Calculated properties

Q: What does r²SCAN give for tetragonal ReLaSi [P4/nmm, tetragonal]?
A: The average volume per atom is 22.2 Å³ per atom.

Task: estimate the r²SCAN result for tetragonal GaPtLi2 [P4_2/mmc, tetragonal].
Answer: average volume per atom 13.7 Å³ per atom
As measured, GaPtLi2 (F-43m) has a volume of 13.97 Å³/atom (diffraction).